DFT results

At the rev-vdW-DF2 level, tetragonal iron(II) telluride (space group No. 129) shows a net magnetization of 0.97 μB/atom.

According to r²SCAN, In2Cr4O9 (space group Pbam) has a net magnetization of 0.67 μB/atom.

At the GGA-PBE level, WReSe4 (space group No. 187) shows a net magnetization of 0.08 μB/atom.

According to GGA-PBE, Fe3Co3Ni4 (space group P4mm) (+1% uniaxial strain along [001]) has a net magnetization of 1.55 μB/atom. When unstrained Fe3Co3Ni4 (alloy, Fm-3m) is measured, the saturation moment per atom is 1.459 μB (saturation magnetisation from 60-300 K extrapolated to 0 K).

At the PBE+U level, V2MnO3F3 (space group Pmn21) shows a net magnetization of 0.89 μB/atom.

At the GGA-PBEsol level, spinel ZnFe2O4 (space group Fd-3m) (spins alternating (001) planes) (remark: doubtful) shows a net magnetization of 0.00 μB/atom.

According to GGA-PBE, an isolated sheet of iron(II) chromate (FeCrO4) (-3% in-plane uniaxial strain perpendicular to the shortest lattice vector) has a net magnetization of 0.73 μB/atom.

At the PW91 level, MnFeCo6 (space group Fm-3m) shows a net magnetization of 1.62 μB/atom.

According to DFT-LDA, VMoS4 (space group No. 187) (in the TaMoS4 lattice) has a net magnetization of 0.09 μB/atom.

According to SCAN, Co2Cu2Al (space group No. 139) has a net magnetization of 0.58 μB/atom.

According to optB88-vdW, MnNiAs2 (space group P-3m1) (-3.6% biaxial strain in the (0001) plane, other dimensions held) (remark: not the ground state) has a net magnetization of 0.50 μB/atom.

At the GGA-PBEsol level, HfCoNiSi2 (space group I-4m2) (+1.5% shear strain between [100] and [001]) shows a net magnetization of 0.09 μB/atom.

According to GGA-PBEsol, corundum V2O3 (space group R-3c) (-1% biaxial strain in the (10-10) plane) has a net magnetization of 0.43 μB/atom.

At the GGA-PBE level, MnFeB8 (space group P2/m) (-2% uniaxial strain along [001]) shows a net magnetization of 0.04 μB/atom.

At the PBE0 level, cubic perovskite potassium nickel trifluoride (remark: not the ground state) shows a net magnetization of 0.40 μB/atom.

At the r2SCAN+rVV10 level, Sr2ZrRuO6 (space group No. 123) (at a pressure of 8 GPa) (remark: doubtful) shows a net magnetization of 0.20 μB/atom.